compound; space group; system; functional; cell volume per atom [Å³ per atom]; observed
rutile NbO₂; -; -; SevenNet-0 (machine-learned potential); 12; NbO2 (I41/a): volume = 11.72 Å³/atom (diffraction)
Li2BiSbS4; Pmma; -; LDA; 20; -
ZnMn₂Te₄; Fd-3m; -; SevenNet-l3i5 (machine-learned potential); 27; -
BaSnP2O8; C2/m; +1.6% uniaxial strain along [001]; SevenNet-0+D3(BJ) (machine-learned potential); 14; unstrained BaSnP2O8 (C2/m): volume = 14.13 Å³/atom (293 K, diffraction)